{"formula": "CaTe2O5", "sg": "P21/c", "xc": "HSEsol", "remark": "of the electrons alone, at long wavelengths", "index of refraction (n)": 1.85, "double refraction": 0.150}
{"formula": "Dy3Ga5O12", "sg": "Ia-3d", "case": "on the r2SCAN+rVV10 structure", "xc": "r2SCAN", "remark": "of the electrons alone, at long wavelengths", "index of refraction (n)": 1.96, "double refraction": 0.000}
{"formula": "cubic Cu3CdTi4O12", "sg": "#204", "xc": "revPBE", "remark": "of the electrons alone, at long wavelengths", "index of refraction (n)": 3.24, "double refraction": 0.000}
{"formula": "orthorhombic BiTaO4", "xc": "r2SCAN+D3", "remark": "of the electrons alone, at long wavelengths", "index of refraction (n)": 2.32, "double refraction": 0.0701}
{"formula": "spinel ZnGa2O4", "sg": "#227", "xc": "PBE+D3", "remark": "of the electrons alone, at long wavelengths", "index of refraction (n)": 2.06, "double refraction": 0.000, "expt.": "refractive index 2.074 (spinel, single crystal, at 300 nm, ellipsometry)"}
{"formula": "scheelite-type CaWO4", "xc": "r2SCAN0", "remark": "of the electrons alone, at long wavelengths", "index of refraction (n)": 1.83, "double refraction": 0.00772, "expt.": "refractive index 1.92 (at 430 nm), size of the birefringence 0.016 (scheelite, single crystal, at 589 nm)"}
{"formula": "MnWO4", "sg": "P2/c", "case": "on the r2SCAN structure", "xc": "HSE06", "remark": "on the structure from r²SCAN, of the electrons alone, at long wavelengths", "index of refraction (n)": 2.21, "double refraction": 0.157, "expt.": "refractive index 2.22 (huebnerite, at 589 nm), size of the birefringence 0.13 (hübnerite, single crystal, at 589 nm)"}
{"formula": "B1 RbCl", "xc": "PBE0", "remark": "of the electrons alone, at long wavelengths", "index of refraction (n)": 1.48, "double refraction": 0.000, "expt.": "refractive index 1.494 (powder, at 589 nm, grain immersion in white light)"}